Calculated properties

TM predicts that monoclinic Ni2GeO6 (space group C2/m) (remark: doubtful: it includes the strain energy of another functional's geometry) has an E_form of -1.1 eV/atom.
Measurements on NaTaO3 (orthorhombic perovskite, Pnma) find a formation enthalpy of -1378 kJ/mol (powder, 298 K, oxide melt solution calorimetry with thermochemical cycle). hybrid DFT (HSE06) predicts that rhombohedral NaTaO3 (sodium metatantalate) (space group R-3) (remark: doubtful: it includes the strain energy of another functional's geometry) has an E_form of -2.7 eV/atom.
RPA@r²SCAN gives WB4 (space group P63/mmc) an E_form of -0.2 eV/atom.
DFT-PBEsol predicts that cubic PtTiSi (space group F-43m) has an E_form of -1.0 eV/atom.
DFT (r2SCAN) predicts that Zn3Be3Se5Te (space group P3m1) has an E_form of -0.8 eV/atom.
SCAN gives Al6P5As (space group P-4m2) (remark: doubtful: it includes the strain energy of another functional's geometry) an E_form of -0.7 eV/atom.
PET-OMat-S (machine-learned potential) predicts that tetragonal AlGa2CuLa (space group I-4m2) has an E_form of -0.5 eV/atom.
vdW-DF-cx gives tetragonal Al2Mg6Sr (space group P4/mmm) an E_form of -0.1 eV/atom.
DFT-PBEsol gives tetragonal NbTa2 (space group P4/nmm) an E_form of 0.0 eV/atom.
revTPSS predicts that tetragonal PtLa2CaN (space group P4/mmm) (remark: doubtful: it includes the strain energy of another functional's geometry) has an E_form of -0.8 eV/atom.
optB88-vdW gives Ag2HgPbTe4 (space group I-42m) (remark: doubtful: it includes the strain energy of another functional's geometry) an E_form of 0.0 eV/atom.
DFT (LDA) predicts that In5AlAs3P3 (space group P3m1) has an E_form of -0.2 eV/atom.
rSCAN gives tetragonal Al2InTi3 (space group P4/mmm) (remark: doubtful: it includes the strain energy of another functional's geometry) an E_form of -0.4 eV/atom.
PET-OMat-S+D3(BJ) (machine-learned potential) gives trigonal LiYSe2 (space group P-3m1) an E_form of -1.7 eV/atom.
DFT (r2SCAN) gives orthorhombic Ta2MgS6 (space group Imm2) an E_form of -1.0 eV/atom.
DFT-PBEsol gives rhombohedral TlKO2 (space group R3m) an E_form of -1.1 eV/atom.
DFT-PBEsol predicts that VRuCu2 (space group P4/mmm) has an E_form of 0.0 eV/atom.
PET-MAD-S 1.6 (machine-learned potential) predicts that monoclinic RuGe2 (space group C2/m) has an E_form of -0.2 eV/atom.
MACE-MPA-0+D3(BJ) (machine-learned potential) predicts that CsK3Au2Bi2 (space group Pm) has an E_form of -0.4 eV/atom.
DFT-PBEsol predicts that monoclinic PdP2 (palladium diphosphide) (space group C2/c) has an E_form of -0.5 eV/atom.
vdW-DF3-opt1 gives monoclinic Zr2NbS3Te3 (space group Cm) an E_form of -1.1 eV/atom.
PET-MAD-S 1.6 (machine-learned potential) gives cubic SnPtLi2 (space group F-43m) an E_form of -0.7 eV/atom.
DFT-PBEsol predicts that monoclinic MgHg2SeTe2 (space group Cm) has an E_form of -0.4 eV/atom.
DFT (r2SCAN) predicts that tetragonal BeMgSi2P4 (space group I-4) has an E_form of -0.4 eV/atom.